Calculated properties

When BaAl2As2 (R-3m, rhombohedral) is calculated with MACE-MPA-0 (machine-learned potential), the volume per atom is 26.7 Å3/atom.
We ran HSE06+D3 on CdPSeO2 (C2/m) and found that its lowest q = 0 optical phonon frequency ν_opt (minus sign if imaginary) is 18.77 1/cm.
We ran MACE-MPA-0 (machine-learned potential) on ZrNbAl4 (F-43m, cubic) and found that its enthalpy of formation is -0.41 eV per atom.
When MoP (P63/mmc) is calculated with PET-OMAD-S (machine-learned potential), the enthalpy of formation is -0.67 eV per atom.
We ran BEEF-vdW on tellurantimony (antimony telluride) (strained +2.4% in shear between [11-20] and [0001]) and found that its calculated electronic band gap is 0.25 eV. Experimentally, unstrained Sb2Te3 (R-3m) has a band gap of 0.28 eV.
We ran BEEF-vdW on Ba2Au3Ge (Pmm2, orthorhombic) and found that its enthalpy of formation is -0.71 eV per atom.
We ran PBEsol on Sr2YS3 (P-3m1, trigonal) (at the lattice parameters of Ca2YS3) and found that its c-axis resistivity–mean free path product is 88.75 10⁻¹⁶ Ω m².
When ordered BaSe0.25Te0.75 (Cmmm, orthorhombic) ((001) biaxial strain, ε = -0.8%) is calculated with PBEsol, the volume per atom is 39.7 Å3/atom.
We ran PET-OMAD-S (machine-learned potential) on Ti3W5 (I-4m2, tetragonal) and found that its lowest q = 0 optical phonon frequency ν_opt (minus sign if imaginary) is 118.9 1/cm.
We ran PET-OMat-S (machine-learned potential) on LiCuS (F-43m, cubic) and found that its volume per atom is 14.2 Å3/atom.
When CaCuNiGa2 (I-4m2, tetragonal) is calculated with r2SCAN+rVV10, the volume per atom is 16.9 Å3/atom.
We ran LDA on Al3B2P5 (R3m, rhombohedral) and found that its directional harmonic mean hole mass ⟨1/m_h*⟩⁻¹ is 0.350 m0.
We ran r2SCAN+rVV10 on MoPt (P4/mmm) and found that its volume per atom is 15.1 Å3/atom.
When ordered In0.5Ga1.5PBi (P-4m2, tetragonal) is calculated with mTASK, the DOS within ~0.2 eV of E_F is 0.045 states/eV per atom.
When alpha-tin monosulfide (Pnma, orthorhombic) ((010) biaxial strain, ε = -2.4%) is calculated with B1WC, the calculated lowest direct band-gap energy E_dir is 1.675 eV. Measurements on unstrained SnS (orthorhombic, Pnma) find a smallest direct gap of 1.3 eV (bulk).
We ran r2SCAN on IrSbP (P21/c) (-1.5% biaxial strain in the (001) plane) and found that its longest P–neighbour distance in the first coordination sphere is 2.530 Å and its relative change in the (001) interplanar spacing is 0.802 %.